DFT results

HSE06 hybrid DFT run on GeOsS in Pmn21, no. 31 finished: calculated band gap = 1.4 eV
r²SCAN+U run on ZnFe4CrO8 in I-4m2 finished: largest atomic moment = 3.97 μB, magnetisation = 1.23 T, lead of parallel spins over the best other order = -108 meV per magnetic atom
r2SCAN meta-GGA run on Li4Ti5V6S24 in R-3 finished: formation energy = -1.3 eV per atom
r²SCANh run on Ra2AcBiO6 in Fm-3m, no. 225 finished: magnetic moment = 0.0 μB per atom
r2SCAN meta-GGA run on Cu2MgO3 in Pmmn finished: calculated least direct gap = 1.38 eV; vs measured: band gap = 1.0 eV
r²SCAN+rVV10 run on Na3Ni11Co3O28 in P1, no. 1 finished: volume = 10 Å³ per atom
a study of an altermagnet's splitting in HSE06 (with r²SCAN+rVV10's k-mesh correction) run on CsPd2F5 in Imma, no. 74 (remark: from a coarse k-mesh) finished: mean altermagnetic splitting in HSE06 = 0.041 eV
r2SCAN meta-GGA run on U2Os6B in Fm-3m, no. 225 finished: magnetic moment = 0.0 μB per atom
r²SCAN+rVV10 run on chalcopyrite AIS in I-42d, no. 122 finished: magnetic moment = 0.0 μB per atom
PBE+U run on ZnMn4O5 in I-4 finished: volume = 14 Å³ per atom
r²SCAN+U run on Ba2FeTcO6 in P4/mmm finished: largest atomic moment = 3.94 μB, magnetisation = 0.00 T, size of the spin polarisation at Fermi level = 0.0 %, lead of parallel spins over the best other order = -94.5 meV per magnetic atom
DFT (PBE) run on La2MgPdO6 in P21/c finished: density = 6.60 g/cm³, energy above competing phases = -45 meV/atom, cohesive energy = 5.68 eV/atom
HSE06+D3 run on NiInCl3 in Pm-3m, no. 221 finished: largest atomic moment = 1.65 μB, magnetisation = 0.00 T, lead of parallel spins over the best other order = -147 meV per magnetic atom
r²SCANh run on MgCd2WO6 in C2, no. 5 finished: volume = 13 Å³ per atom
r²SCAN+rVV10 run on RbAuBr2 in I4/mcm, no. 140 finished: volume = 33 Å³ per atom
r²SCAN+rVV10 run on Cs2BeCrBr6 in P21/m, no. 11 finished: magnetic moment = 0.0 μB per atom
the filling of voids (a learned potential's choice of filling) run on BaCuSi2O6 (Chinese purple) in Cmcm, no. 63, element: O finished: O atoms taken up per formula unit = 1
r2SCAN meta-GGA run on KVO(BO3) in P-6 finished: volume = 12 Å³ per atom
DFT (PBE) run on Nb3Co4Si4 in Immm finished: magnetic moment = 0.0 μB per atom
r2SCAN meta-GGA run on NiPt2Ga4 in P4/mmm finished: density = 11.60 g/cm³, cohesive energy = 4.36 eV/atom, states at Fermi level = 0.467 per eV per atom
r2SCAN meta-GGA run on VMnNi2As2 in P-4m2 finished: formation energy = -0.4 eV per atom
the learned potential PET-OMATPES, at its own relaxed structure and not DFT's run on Sc2UO4Te in R-3m, no. 166 finished: volume in a learned potential, at its own relaxed structure = 15.21 Å³ per atom, formation energy in a learned potential, at its own relaxed structures = -3.190 eV per atom, energy above rivals in a learned potential, at its own relaxed structures = 102 meV per atom
HSE06 hybrid DFT run on Li7Si2 in P-3m1, no. 164 finished: calculated band gap = 0.0 eV
HSE06 hybrid DFT run on Sr5CaPb3 in P4/nmm, no. 129 finished: calculated least direct gap = 0.84 eV
r2SCAN meta-GGA run on TiB4CO6 in F-43m, no. 216 finished: formation energy = -2.3 eV per atom
HSE06 hybrid DFT run on BeAlBO4 in Pc, no. 7 finished: volume = 9 Å³ per atom
r²SCAN+U run on Na6Li4Cr5F24 in I41/a, no. 88 finished: density = 3.34 g/cm³, energy above competing phases = 25 meV/atom
r2SCAN meta-GGA run on RbCoS2 in Cmcm finished: volume = 25 Å³ per atom
DFT (PBE) run on VOF2 (vanadyl difluoride) in Fdd2, no. 43 finished: density = 2.53 g/cm³, energy above competing phases = 57 meV/atom, cohesive energy = 5.37 eV/atom; vs measured: VOF2 (phase not stated): density = 3.396 g/cm³ (293 K, pycnometry)
r2SCAN meta-GGA run on Fe2Si2O7 in C2/m, no. 12 finished: density = 3.96 g/cm³, energy above competing phases = 66 meV/atom, cohesive energy = 5.85 eV/atom
r2SCAN meta-GGA run on CaMg2TeO6 in P-1, no. 2 finished: formation energy = -2.4 eV per atom
r²SCAN+U run on TlFeBr3 in Pnma, no. 62 finished: volume = 29 Å³ per atom